{"formula": "CdCuKTe2", "sg": "#62", "xc": "HSE06", "theoretical band gap [eV]": 1.27}
{"formula": "Cs2SnTe6Zn3", "sg": "#15", "xc": "HSE06", "theoretical band gap [eV]": 1.01}
{"formula": "AlInP2", "sg": "#115", "xc": "DD-r2SCANH with spin-orbit coupling", "theoretical band gap [eV]": 2.40, "experiment": "In0.5Al0.5P (zincblende random alloy, F-43m): smallest direct gap = 2.6 eV (film, low-temperature optical absorption)"}
{"formula": "AgCuAl2Te4", "sg": "I-4", "xc": "DD-RSH-CAM with spin-orbit coupling", "theoretical band gap [eV]": 2.31}
{"formula": "O4Pb2Zr", "sg": "#68", "xc": "HSE06", "theoretical band gap [eV]": 3.40}
{"formula": "wurtzite ZnS", "sg": "P63mc", "xc": "HSE06", "theoretical band gap [eV]": 3.50, "experiment": "band gap = 3.91 eV (2H, 2 K, gap at Gamma)"}
{"formula": "InO(NO3)", "sg": "P2/c", "case": "start: r²SCAN", "xc": "GW (G0W0@r2SCAN)", "theoretical band gap [eV]": 4.94}
{"formula": "KNbS2", "sg": "P63/mmc", "xc": "r²SCAN", "theoretical band gap [eV]": 0.99}
{"formula": "Hf3O8Zr", "sg": "#111", "xc": "r²SCAN", "theoretical band gap [eV]": 5.01}
{"formula": "Ca2MgN", "sg": "#166", "xc": "r²SCAN", "theoretical band gap [eV]": 0.00}
{"formula": "AlAs2IRb2Zn", "sg": "#119", "xc": "r2SCANh", "theoretical band gap [eV]": 1.36}
{"formula": "B3CNiSm", "sg": "#121", "xc": "r²SCAN", "remark": "4f levels left out", "theoretical band gap [eV]": 0.00}
{"formula": "V2Mo2O11", "sg": "R-3m", "xc": "HSE06", "theoretical band gap [eV]": 1.76}
{"formula": "ScAlO3", "sg": "P63/mmc", "xc": "HSE06", "theoretical band gap [eV]": 5.93}
{"formula": "InK5Se4", "sg": "#61", "xc": "HSE06", "theoretical band gap [eV]": 2.79}
{"formula": "Ag2InScTe4", "sg": "#121", "xc": "HSE06", "theoretical band gap [eV]": 1.47}
{"formula": "Bi2Nb3Te5", "sg": "#217", "xc": "HSE06", "theoretical band gap [eV]": 0.93}
{"formula": "AgAlCd2Se4", "sg": "#121", "xc": "HSE06", "theoretical band gap [eV]": 1.86}
{"formula": "GeSeS", "sg": "Pnna", "xc": "HSE06", "theoretical band gap [eV]": 1.53}
{"formula": "AsNiSc", "sg": "#216", "xc": "HSE06", "theoretical band gap [eV]": 0.71}
{"formula": "Ag3Au3Ge10P12", "sg": "#160", "xc": "r2SCAN+rVV10", "theoretical band gap [eV]": 0.00}
{"formula": "Al2CaS6Si", "sg": "#130", "xc": "HSE06", "theoretical band gap [eV]": 4.33}
{"formula": "MgP2S6Zn", "sg": "#163", "xc": "HSE06+D3", "theoretical band gap [eV]": 3.66}
{"formula": "CsGeHgK", "sg": "#62", "xc": "HSE06", "theoretical band gap [eV]": 0.41}
{"formula": "Sr2CdBi2", "sg": "Cmc21", "xc": "r2SCAN+rVV10", "remark": "without spin-orbit coupling", "theoretical band gap [eV]": 0.38}
{"formula": "NbTe5", "sg": "#63", "xc": "vdW-DF-cx", "theoretical band gap [eV]": 0.00}
{"formula": "CaMnS4Si", "sg": "#40", "xc": "HSE06", "theoretical band gap [eV]": 3.61}
{"formula": "GeKNbO5", "sg": "#33", "xc": "DD-r2SCANH with spin-orbit coupling", "theoretical band gap [eV]": 6.53}
{"formula": "O8Ti3Zr", "sg": "#13", "xc": "HSE06", "theoretical band gap [eV]": 4.04}
{"formula": "Ba2FNaO4Si", "sg": "#140", "xc": "r²SCAN", "theoretical band gap [eV]": 4.24}
{"formula": "Au2MgO4", "sg": "#88", "xc": "r2SCANh", "theoretical band gap [eV]": 2.72}
{"formula": "Ga2SeS2", "sg": "R3m", "xc": "HSE06+D3", "theoretical band gap [eV]": 1.74}